{"compound": "BaSrB4C4", "space_group": "I422", "method": "hybrid DFT (HSE06)", "computed bandgap energy [eV]": 0.6}
{"compound": "RbLiP2O6", "space_group": "C2", "method": "DFT (r2SCAN)", "computed bandgap energy [eV]": 6.2}
{"compound": "Bi2O3", "space_group": "Pnma", "method": "DFT-PBE", "computed bandgap energy [eV]": 1.2, "measured": "Bi2O3 (P21/c): band gap = 2.8 eV (approximate)"}
{"compound": "ZnAl2Se4", "space_group": "Amm2", "method": "DD-r2SCANH with spin-orbit coupling", "computed bandgap energy [eV]": 2.6, "measured": "ZnAl2Se4 (I-4): band gap = 3.52 eV (at 13 K, by optical spectroscopy, on a single crystal)"}